DFT results

Crystal, Space group, Case, measured, Method, Atomic volume [Å³/atom]
orthorhombic GeSi₃, Fmm2, +2% biaxial strain in the (100) plane, -, LDA, 21.9
tetragonal InHF₂, P4/mmm, +1.5% biaxial strain in the (001) plane, -, PET-OMAD-S (machine-learned potential), 16.8
CdZnSeTe, P3m1, -0.8% uniaxial strain along [11-20], -, PBEsol, 28.0
Al2AsSb, P3m1, -, -, WC, 26.4
HgPb, R-3m, -, -, PBE, 28.9
orthorhombic hafnium tin oxide (HfSnO₄), Imma, -, -, MACE-MPA-0 (machine-learned potential), 15.8
cubic BaZrO₃, -, started as P4mm, volume 14.73 Å³/atom (diffraction), SevenNet-l3i5 (machine-learned potential), 15.4
tetragonal AlZrCN, P4/mmm, -, -, r2SCAN, 11.2
monoclinic rubidium gold bromide (RbAuBr₃), C2/m, -, volume 33.93 Å³/atom (diffraction), PW91, 36.2
rock-salt TaC, Fm-3m, -, volume 11.04 Å³/atom (diffraction), PBEsol, 11.0
tetragonal Ba-Mn-Cu compound BaMnCu₂, P4/mmm, -, -, PBEsol, 19.1
Nb₂AlC MAX phase, P6₃/mmc, -, -, BLYP, 15.3
Na2S, Fm-3m, -, volume 23.39 Å³/atom (diffraction), PBE+D3(BJ), 22.3
ScAlO₃ perovskite, -, +3% uniaxial strain along [001], "unstrained ScAlO3 (Pnma): volume 9.30 Å³/atom (293 K, diffraction)", PBEsol, 9.4
B2NP, P3m1, -, -, SevenNet-0 (machine-learned potential), 8.7
monoclinic SiGe, P2₁/m, -1% biaxial strain in the (001) plane, -, GFN1-xTB (tight binding), 22.8